First-principles data

Compound	Space group	System	Functional	Remark	Magnetic moment per atom [μ_B/atom]	expt.
CoAgPtNiAl4	Pmmm, #47	1:1 superlattice	optB88-vdW	-	0.04	-
TiFe2Ga	P4/mmm, #123	-	DFT-LDA	-	0.14	-
Mn2CoIrPt4	P4/mmm, #123	2:2 superlattice	DFT (PBEsol)	not the ground state	1.08	-
ScFeSiSe	C2/m, #12	2:2 superlattice	BEEF-vdW	-	0.54	-
WMnO4	Cmcm, #63	-	HSE06 hybrid DFT	not the ground state	0.83	-
inverse Heusler Fe2CoSi	F-43m, #216	-	DFT (PBEsol)	-	1.22	saturation moment per atom 1.3 μB (polycrystal, 1.8 K, SQUID magnetometry)
Fe2NiAl	F-43m	-	TPSS	-	1.20	saturation moment per atom 1.115 μB (inverse Heusler, Hg2CuTi type, SQUID magnetometry)
MoPt2Co	Cmcm, #63	-	SOGGA11	-	0.16	-
Ta3FeNi	Cmmm	1 + 1 superlattice	DFT (PBEsol)	-	0.29	-
Mn2Co4SiGe	P4/nmm, #129	2:2 superlattice	r2SCAN meta-GGA	-	1.25	-
AgNi	Cmmm	-	DFT (PBEsol)	-	0.18	-
UBiTe	P4/nmm, #129	-	AM05	-	0.89	saturation moment per atom 0.7333 μB (single crystal, along c, 2 K, VSM magnetisation against field)
Co2FeGa	Fm-3m	-	DFT (PBEsol)	-	1.25	saturation moment per atom 1.29 μB
MnSeTe	-	atomically thin sheet	rVV10	-	0.95	-
CoNi3S4	P-43m, #215	-	rVV10	-	0.18	-
Os2MnCoSn8	P4212, #90	2:2 superlattice	DFT (PBEsol)	-	0.24	-
Co4Pt2Cu3Ni3	Pmm2, #25	1:1 superlattice	TM	-	0.80	-
Y2MoO2	I4/mmm, #139	-	DFT (PBEsol)	-	0.76	-
VSnO4	P-421m, #113	2:2 superlattice	DFT (PBEsol)	-	0.17	-
Zr2Fe3W	R-3m, #166	-	r2SCAN+rVV10	-	0.88	-
Ir3Ni2	R-3m	-	r2SCAN meta-GGA	doubtful: two programs disagree under PBEsol	0.30	-
FeRuAlP	Pmm2, #25	2:2 superlattice	DFT (PBEsol)	-	0.21	-
CaIrO3	Cmcm	-	HSEsol	-	0.20	saturation moment per atom 0.008 μB (polycrystal, 5 K, SQUID magnetometry)
VCrPt2	P4/mmm	1 + 1 superlattice	TM	-	0.22	-
HfFeZn2Ag2	P-4m2, #115	2:2 superlattice	r2SCAN+SOC	-	0.30	-
NdReGe	P4/nmm, #129	-	TM	-	1.09	-
MnCu2Ag2ZnAl2	P4mm, #99	1:1 superlattice	DFT-LDA	-	0.41	-
MnSe	P63/mmc, #194	-	DFT-LDA	not the ground state	1.77	-
Fe3Si	Pm-3n, #223	-	HSE06 hybrid DFT	-	2.09	Fe3Si (DO3, Fm-3m): saturation moment per atom 1.2 μB (extrapolated to 0 K)
A15 V3Ga	-	-	DFT-LDA	-	0.00	-
CoNiGa2	P4/mmm, #123	3:3 superlattice	PBEsol+SOC	-	0.04	-
GdAsO4	I41/amd, #141	-	r2SCAN meta-GGA	-	1.17	-